Simulation summary

* Sc4Ga3AlN8 (Pm, monoclinic): GGA-PBE atomic volume 13 Å³ per atom
* LiRhO2 (R-3m, rhombohedral): GGA-PBEsol atomic volume 12 Å³ per atom
* Ge5Si (P3m1): GGA-PBEsol atomic volume 22 Å³ per atom
* Sn3C2Ge (I-4m2), -0.75% uniaxial strain along [110]: GGA-PBEsol atomic volume 20 Å³ per atom
* BaCaTi2O6 (P4/mmm), +0.8% uniaxial strain along [110]: r²SCAN atomic volume 12 Å³ per atom
* YCuSe2 (P2_1/c, monoclinic), -1.5% biaxial strain parallel to (100): PET-OMat-S+D3(BJ) (machine-learned potential) atomic volume 20 Å³ per atom
* YPtBi (F-43m, cubic): MACE-MPA-0 (machine-learned potential) atomic volume 25 Å³ per atom
* tetragonal WB, -3% biaxial strain parallel to (001): MACE-MPA-0 (machine-learned potential) atomic volume 10 Å³ per atom; vs expt.: unstrained WB (I41/amd): volume = 10.27 Å³/atom (diffraction)
* InNaO (P4/mmm, tetragonal): SevenNet-0 (machine-learned potential) atomic volume 17 Å³ per atom
* TaNiGe2Si2 (F222, orthorhombic): PET-OMat-S (machine-learned potential) atomic volume 15 Å³ per atom
* Ta3Nb5N8 (P3m1, trigonal), +1.5% biaxial strain parallel to (0001): GGA-PBEsol atomic volume 11 Å³ per atom
* KIn2CP (P4mm, tetragonal), -2.25% biaxial strain parallel to (110): DFT-LDA (remark: doubtful: it relaxed to a cell whose proportions differ from the given one's by over 8%) atomic volume 23 Å³ per atom
* Ir8GeSi7 (Cm, monoclinic): MACE-MPA-0 (machine-learned potential) atomic volume 15 Å³ per atom
* Zn3InGaO6 (R3m, rhombohedral), at a pressure of 3 GPa: WC atomic volume 12 Å³ per atom
* MnFePtNi (Pmmm, orthorhombic), -1% biaxial strain parallel to (100): GGA-PBEsol (remark: not the ground state) atomic volume 12 Å³ per atom
* GaBAs2 (R3m, rhombohedral), at a pressure of 12 GPa: PET-MAD-S 1.6 (machine-learned potential) atomic volume 16 Å³ per atom